Crystal; Space group; Functional; Remark; Heat of formation [eV/atom]; measured
Cu₆CoNi; #187; rev-vdW-DF2; doubtful: it includes the strain energy of another functional's geometry; 0.05; -
PbCd4Te5; R3m; vdW-DF-C09; doubtful: it includes the strain energy of another functional's geometry; -0.22; -
C10H12Cl2AgN4O2; P-1; r²SCAN+D3(BJ); -; -0.20; -
Au₄In₃Sb; #13; DFT (PBEsol); doubtful: it relaxed to a cell whose proportions differ from the given one's by over 8%; -0.18; -
Co₂Ni₇; #162; OFR2; -; 0.00; -
ordered CoGe₀.₄Si₀.₆; #10; WC; doubtful: it includes the strain energy of another functional's geometry; -0.29; -
KScNb₂O₆; #121; MACE-MPA-0 (machine-learned potential); -; -2.64; -
Rb₂CdGeSe₄; #82; PET-MAD-S 1.6 (machine-learned potential); -; -0.95; -
CsGeSbBr₆; #149; MACE-MPA-0 (machine-learned potential); -; -1.06; -
SnTiO₃; #87; WC; doubtful: it includes the strain energy of another functional's geometry; -2.38; -
Sb₄S₂SeTe₃; #44; hybrid DFT (HSE06); doubtful: it includes the strain energy of another functional's geometry; 0.11; -
Mn2AgSnTe4; I-42m; DFT-LDA; doubtful: it includes the strain energy of another functional's geometry; 0.27; -
VPt₃; #59; DFT (PBEsol); -; -0.48; VPt3 (I4/mmm): formation enthalpy = -110 kJ/mol (direct synthesis calorimetry at 1473 K)
La₁₀Ag₈ZnPt; #139; DFT (PBEsol); -; -0.31; -
Nb₃Mo₂Al; #123; DFT (PBEsol); -; -0.16; -
HfNi2Zn; P4/mmm; r²SCAN+rVV10; -; -0.34; -
HfPd₅; #65; MACE-MPA-0 (machine-learned potential); -; -0.63; -
Ni₂CuIn₄; #166; DFT (PBEsol); -; -0.04; -
ZrSnSe₂Te₂; #10; DFT-LDA; doubtful: it includes the strain energy of another functional's geometry; -0.61; -
LaZnGa₂Al₄; #123; DFT (PBEsol); -; -0.30; -
BaBi₂S₆; #162; DFT (r2SCAN); -; -0.44; -
Ag₇Cu; #139; SevenNet-l3i5 (machine-learned potential); -; 0.04; -
Co₂NiCu₂Al₅; #8; vdW-DF2; doubtful: it includes the strain energy of another functional's geometry; -0.37; -
GaAl2B2As5; R3m; DFT (r2SCAN); -; -0.16; -